Simulation summary

crystal & space group & system & functional & remark & result & lab value \\
\hline
monoclinic BaSrHfZrO6 & P2/m, monoclinic & external pressure of 6 GPa & HSE06@PBE & - & calculated Eg^dir 5.396 eV & - \\
EuGe2-type calcium disilicide & - & biaxial ε∥ = -2.25%, (11-20) plane & LDA & - & minimum optical phonon frequency ω_min at the Γ point (imaginary modes negative) 194.3 1/cm & - \\
cubic lead hafnate & - & Pmmm initial structure & PBE & - & E_form -2.47 eV per atom & - \\
trigonal Mo4Cr4CN7 & P3m1, trigonal & biaxial ε∥ = +2.4%, (0001) plane & r2SCAN & doubtful & calculated band gap 0.00 eV & - \\
B2Nb2SO7 & Cm & - & GW (G₀W₀@PBE) & - & calculated Eg^dir 2.289 eV & - \\
tetragonal Hf5SiN8 & I-4, tetragonal & external pressure of 8 GPa & PBE & - & calculated band gap 1.75 eV & - \\
orthorhombic WMo & Cmme, orthorhombic & - & PBE & - & DOS near EF (about ±0.2 eV) 0.552 states/eV per atom; Fermi velocity averaged over the Fermi surface 7.215 10⁵ m/s & - \\
trigonal YGaP2 & P3m1, trigonal & - & PBEsol & without LO-TO splitting & highest phonon wavenumber at q = 0 (without LO–TO splitting) 346 1/cm & - \\
Ru2PtNi & P4/mmm & +2.4% uniaxial strain along [100] & revPBE & - & DOS near EF (about ±0.2 eV) 1.630 states/eV per atom; Fermi velocity averaged over the Fermi surface 3.123 10⁵ m/s & - \\
monoclinic La2PtAuAl6 & Cm, monoclinic & external pressure of 1 GPa & SevenNet-0 (machine-learned potential) & - & average volume per atom 20.6 A^3/atom & - \\
SiWO4 & Cmmm & - & LDA & without LO-TO splitting & highest phonon wavenumber at q = 0 (without LO–TO splitting) 909 1/cm & - \\
monoclinic Ti3SiO8 & P2/m, monoclinic & biaxial ε∥ = -2.4%, (001) plane & HSE03 & - & calculated band gap 2.86 eV & - \\
GaAl3B2N6 & P3m1 & - & PBE & - & orientationally averaged effective hole mass (harmonic average) 0.715 mₑ & - \\
tetragonal Cs2CuAlI6 & P4/mmm, tetragonal & - & PET-OMAD-S (machine-learned potential) & - & bulk modulus B 23 GPa & - \\
tetragonal SnSiO4 & I-4, tetragonal & - & PBEsol & - & minimum optical phonon frequency ω_min at the Γ point (imaginary modes negative) 119.8 1/cm; ⟨ε∞⟩ 2.632; directionally averaged long-wavelength refractive index 1.622; birefringence (ne − no) 0.018 & - \\
tetragonal Fe4CoPd5 & P4/mmm, tetragonal & - & PET-OMat-S (machine-learned potential) & - & C44 96.88 GPa; Poisson's ratio (Hill) 0.274; polycrystalline longitudinal sound velocity 4.942 km/s; polycrystalline transverse sound velocity 2.756 km/s; elastic Debye temperature θD 381.9 K & - \\
trigonal Cs4Au6S5 & P31m, trigonal & +0.5% uniaxial strain parallel to [0001] & PET-OMat-S (machine-learned potential) & - & average volume per atom 36.2 A^3/atom & unstrained Cs4Au6S5 (P31m): volume = 32.04 Å³/atom (diffraction) \\
orthorhombic Sc2InN3 & Immm, orthorhombic & - & PBE & - & bulk modulus B 184 GPa & - \\
antifluorite magnesium plumbide & - & - & PBE+D3(BJ) & doubtful & DOS near EF (about ±0.2 eV) 0.094 states/eV per atom & - \\
trigonal Al2AsSb & P3m1, trigonal & - & PET-OMat-S (machine-learned potential) & - & VRH shear modulus G 32.05 GPa; Young's modulus (Voigt–Reuss–Hill average) 81.02 GPa; C11 103.4 GPa; C12 38.51 GPa; C13 28.59 GPa; C33 116.7 GPa & - \\
orthorhombic BAlNSb & Pmm2, orthorhombic & external pressure of 6 GPa & LDA & - & average volume per atom 13.3 A^3/atom & - \\
orthorhombic BC2P & P2221, orthorhombic & -1.2% uniaxial strain parallel to [100] & PBE+D3(BJ) & doubtful: it includes the strain energy of another functional's geometry & strain-induced change in total energy 0.119 meV/atom & - \\
monoclinic HfTi2V3N6 & C2/m, monoclinic & -2% uniaxial strain parallel to [001] & r2SCAN & - & average volume per atom 9.4 A^3/atom & - \\
orthorhombic As3N5 & Imm2, orthorhombic & biaxial ε∥ = -1.2%, (100) plane & PBE0@PBE & - & calculated band gap 3.21 eV & - \\
alpha′-FeCo & - & - & r2SCAN & - & bulk modulus B 197 GPa & bulk modulus = 188 GPa (300 K) \\
rhombohedral SbAlP2 & R3m, rhombohedral & - & LDA & doubtful & DOS near EF (about ±0.2 eV) 0.105 states/eV per atom & - \\
orthorhombic MgAl3 & Cmmm, orthorhombic & biaxial ε∥ = +3%, (001) plane & MACE-MPA-0 (machine-learned potential) & - & average volume per atom 18.4 A^3/atom & - \\
rock-salt zirconium carbide & - & - & RPBE & - & average volume per atom 13.2 A^3/atom & volume = 12.98 Å³/atom (298 K, diffraction) \\
rhombohedral Sc4GaN5 & R-3m, rhombohedral & - & PET-MAD-S 1.6 (machine-learned potential) & - & bulk modulus B 212 GPa & - \\
trigonal InGaAlP3 & P3m1, trigonal & - & PET-OMat-S (machine-learned potential) & - & bulk modulus B 71 GPa & - \\
tetragonal K2HgO2 & I4/mmm, tetragonal & uniaxially strained by +1% along [110], zero transverse strain & PBE & - & calculated band gap 2.22 eV & - \\
tetragonal Pb2AlNbO6 & P4/mmm, tetragonal & - & PBEsol & - & ρ 8.622 g/cm³; mean distance to the closest neighbouring atom 2.083 angstrom; unit-cell parameter a 3.944 angstrom; cell length c 7.804 angstrom; ⟨dNN⟩ (Pb site, 12-fold coordination) 2.786 angstrom & - \\